Computed values

Q: What does r²SCAN+U give for AlWO₄ (aluminum tungsten oxide) (space group C2/m, #12)?
A: The √⟨u²⟩ per Cartesian component for Al at 298 K is 0.056 Å, the √⟨u²⟩ per Cartesian component for W at 298 K is 0.045 Å and the √⟨u²⟩ per Cartesian component for O at 298 K is 0.063 Å.

Task: estimate the DFT-r2SCAN result for Ba₄SrF₁₀ (barium strontium fluoride) (space group I4/m, #87).
Answer: Fröhlich coupling constant α for electrons 3.97, polaron binding energy E_pol (electron) 182 meV, electron polaron mass 1.3 m0 and average energy of the polar longitudinal-optic modes 43 meV

Task: estimate the DFT-r2SCAN result for LiCa₃OsO₆ (lithium calcium osmium oxide) (space group R3̄c, #167).
Answer: shortest Os–O bond length 1.96 Å, shortest Li–O bond length 2.22 Å and shortest Ca–O bond length 2.31 Å

Q: What does r²SCAN+rVV10 give for inverse perovskite rubidium auride oxide (remark: has imaginary modes; may be too low, without LO-TO splitting)?
A: The upper limit of the phonon spectrum is 298 cm-1.

Task: estimate the DFT-r2SCAN result for Mg₂P₄SiSn (space group I4̄, #82) (remark: signs depend on the cell's orientation).
Answer: piezoelectric matrix element e14 (stress-charge form) -0.15 C/m², piezoelectric matrix element e15 (stress-charge form) 0.05 C/m², piezoelectric matrix element e31 (stress-charge form) 0.00 C/m² and piezoelectric matrix element e36 (stress-charge form) -0.19 C/m²

Q: What does DFT-r2SCAN give for Gd₆WO₁₂ (gadolinium tungsten oxide) (space group R3̄, #148)?
A: The axial strain ε_a (%) at a volume strain of 1% is 0.33 and the percentage change in lattice constant c for a volume change of 1% is 0.34.

Task: estimate the DFT-r2SCAN result for W6Ni6C (space group Fd-3m).
Answer: TCR at room temperature 0.38 % per K, volume resistivity at 77 K 11 μΩ·cm, 8 nm wire resistivity at room temperature along the best of three axes 100 μΩ·cm, 300 K current-weighted mean free path of conduction electrons 2.7 nm, Drude relaxation time at room temperature 11 fs and electronic heat conductivity λ_e at room temperature by the Wiedemann–Franz–Lorenz law 8.8 W/m-K

Q: What does r²SCAN+rVV10 give for CsGdS₄Si (space group P2₁2₁2₁, #19)?
A: The rms displacement u_rms of Si along [100] at T = 298 K is 0.100 Å, the rms vibrational amplitude of Si in the b direction at 298 K is 0.098 Å, the u_rms of Si along c at 298 K is 0.108 Å, the rms displacement u_rms of S along [100] at T = 298 K is 0.114 Å, the rms vibrational amplitude of S in the b direction at 298 K is 0.113 Å and the u_rms of S along c at 298 K is 0.115 Å.

Task: estimate the DFT-r2SCAN result for ZrMoN (zirconium molybdenum nitride) (space group P4/nmm, #129).
Answer: TCR at room temperature 0.42 % per K, volume resistivity at 77 K 1.7 μΩ·cm, 8 nm wire resistivity at room temperature along the best of three axes 36 μΩ·cm, 300 K current-weighted mean free path of conduction electrons 7.2 nm, Drude relaxation time at room temperature 10 fs and electronic heat conductivity λ_e at room temperature by the Wiedemann–Franz–Lorenz law 38 W/m-K

Task: estimate the DFT-r2SCAN result for TiS (space group P-6m2).
Answer: ΔV_ZP/V_static 0.63 % of volume, 300 K volume 14.99 A^3/atom, ρ(300 K) 4.43 g/cc, static bulk modulus B_0 146 GPa, K(T = 0 K) 143 GPa and K(T = 300 K) 141 GPa
Experimentally, TiS (P63/mmc) has a density of 4.46 g/cm³. Experimentally, TiS (R-3m) has a volume of 14.86 Å³/atom (diffraction).

Task: estimate the DFT-r2SCAN result for Ag₂CoCr₂S₆ (silver cobalt chromium sulfide) (space group C2/m, #12) (remark: without LO-TO splitting).
Answer: highest optical phonon frequency at Γ 401 cm-1

Q: What does r²SCAN+U give for CrSnIrO6 (space group P42nm) (at 300 K)?
A: The κ_lat is 33 W/m-K, the isotopically pure lattice thermal conductivity is 33 W/m-K, the lattice thermal conductivity at a crystallite size of 100 nm is 14 W/m-K, the lattice thermal diffusivity is 12 mm²/s, the C_V/V is 2.73 MJ/(m³ K) and the heat-capacity-weighted anharmonic phonon linewidth as a percentage of frequency is 0.62.